1. SiGe [Pmma], +1.8% shear strain between [010] and [100]: MACE-MPA-0 (machine-learned potential) lowest Γ-point phonon frequency excluding acoustic modes (imaginary reported as negative) 106.7 cm^-1
2. wurtzite InN [P63mc], +1.5% biaxial strain in the (0001) plane: DFT (PBEsol) V/N 15.7 Å3/atom [measured: unstrained InN (P63mc): volume = 15.39 Å³/atom (diffraction)]
3. K2NiF4-type Sr2SnO4 [I4/mmm, tetragonal], +2% biaxial strain in the (100) plane: r2SCAN+rVV10 effective mass of electrons 0.36 m0
4. K5NaTe3 [P-62m, hexagonal], on the lattice of K5NaSe3: DFT (PBEsol) calculated direct gap E_g,dir 1.367 eV